## ordered CuTe0.5Se1.5 in #9
r2SCAN results
ΔHf: -0.08 eV per atom

## Ga3Al2B3P8 in #16
MS2 results
ΔHf: -0.34 eV per atom

## Li2TiO3 in #15
vdW-DF-cx results
ΔHf: -2.94 eV per atom
observed: Li2TiO3 (A): formation enthalpy = -1670.7 kJ/mol, or -2.8859 eV/atom (298 K)

## Hf6B3N2 in #12
revTPSS results
remark: doubtful: it includes the strain energy of another functional's geometry
ΔHf: -1.04 eV per atom

## Sc3RuCoAl4 in #174
PBEsol results
ΔHf: -0.55 eV per atom

## CoNiCu3 in #107
HSE06 results
remark: doubtful: it includes the strain energy of another functional's geometry
ΔHf: 0.03 eV per atom

## KNaLi4Ag2I8 in Cm
PET-MAD-S 1.6 (machine-learned potential) results
ΔHf: -1.26 eV per atom

## tetragonal NaAlH4
r2SCAN results
ΔHf: -0.21 eV per atom
observed: formation enthalpy = -115.5 kJ/mol (298 K)

## RbLiRuF6 in #149
r²SCAN+rVV10 results
remark: doubtful: it includes the strain energy of another functional's geometry
ΔHf: -2.58 eV per atom

## Rh4Co5 in #139
r2SCAN results
remark: doubtful: it includes the strain energy of another functional's geometry
ΔHf: 0.03 eV per atom

## Ba3W2O9 in R-3c
optB86b-vdW results
remark: doubtful: it includes the strain energy of another functional's geometry
ΔHf: -2.89 eV per atom

## Pd8SbP2 in #12
LDA results
remark: doubtful: it includes the strain energy of another functional's geometry
ΔHf: -0.46 eV per atom

## TaMoSe3Te in #8
r²SCAN+rVV10 results
ΔHf: -0.73 eV per atom

## Ba8Mg in #139
AM05 results
remark: doubtful: it includes the strain energy of another functional's geometry
ΔHf: 0.10 eV per atom

## LaZn4 in #63
SevenNet-l3i5 (machine-learned potential) results
remark: doubtful
ΔHf: -0.35 eV per atom
observed: formation enthalpy = -162 kJ/mol (powder, 298 K, solution calorimetry in liquid tin)

## MnGa in #166
PBEsol results
ΔHf: -0.12 eV per atom